Crystal	Symmetry	Case	Theory	Remark	Result	expt.
CuAu-ordered GaAlN2	P-4m2	-	LDA	doubtful: it includes the strain energy of another functional's geometry	energy relative to the Cm phase 5.47 meV atom⁻¹	-
matlockite (PbFCl)	-	-	GGA-PBEsol	without LO-TO splitting	highest phonon wavenumber at q = 0 (without LO–TO splitting) 286 cm-1	-
A15 V3Pb	-	under uniaxial strain of +0.8% in the [111] direction	LDA	-	mean atomic volume 14.8 Å³ per atom	unstrained V3Pb (Pm-3n): volume = 15.04 Å³/atom (diffraction)
Lu2Co3Si5	Ibam	-	revPBE	-	average DOS within approximately ±0.4 eV of the Fermi level 0.497 states/eV per atom; spin polarization ratio near the Fermi energy 1.22 %; largest local magnetic moment (spin contribution) 0.281 Bohr magnetons	-
wurtzite InP	P63mc	-3% isotropic strain within the (11-20) plane	PBE+D3	-	theoretical minimum direct band gap 0.831 eV	InP (P63mc): band gap = 1.42 eV (nanostructure, 300 K, photoluminescence)
In5Ga3Te8	C2	+0.75% shear strain between [100] and [010]	GGA-PBEsol	-	total energy per atom referenced to zero strain 0.094 meV atom⁻¹; shear stress τ 0.136 GPa	-
N1 Nb1	P63mc	-	optB88-vdW	-	mean atomic volume 13.3 Å³ per atom	N1 Nb1 (Fm-3m): volume = 10.50 Å³/atom (diffraction)
Ge2 O6 Si1 Zr1	Pmm2	-	GGA-PBEsol	-	mean atomic volume 12.1 Å³ per atom	-
Mg1 O2 Zn1	P3m1	10 GPa	GGA-PBE	-	mean atomic volume 11.4 Å³ per atom	-
Ag2 Cl1 F1	R-3m	-	GGA-PBE	-	calculated density 6.074 g/cm3; nearest-neighbor distance averaged over all atoms 2.601 angstrom; cell parameter a 3.882 angstrom; lattice parameter c 16.98 angstrom; ⟨d⟩ from the Cl site to its 6 NNs 2.768 angstrom	-
Fe1 Mn1 Ni3 Pd3	P-4m2	+2% isotropic strain within the (001) plane	r²SCAN	-	theoretical bandgap 0.00 eV	-
Ge1 S1 Se1	-	freestanding sheet, using the PtSSe cell parameters	HSE03	-	theoretical minimum direct band gap 1.283 eV	-
RbCaHfNbO6	F-43m	-	MACE-MPA-0 (machine-learned potential)	without LO-TO splitting	highest phonon wavenumber at q = 0 (without LO–TO splitting) 841 cm-1	-
t-HfO2	-	under uniaxial strain of -2% in the [001] direction	GGA-PBEsol	-	theoretical bandgap 4.48 eV	HfO2 (phase not stated): band gap = 6.0 eV (gate oxide)
H1 O1 Y1	Fddd	-	MACE-MPA-0 (machine-learned potential)	-	bulk modulus B_0 106 GPa	-
Co4 Si4 Ti1 Zr1	C2/m	-	GGA-PBE	-	average DOS within approximately ±0.2 eV of the Fermi level 0.537 states/eV per atom	-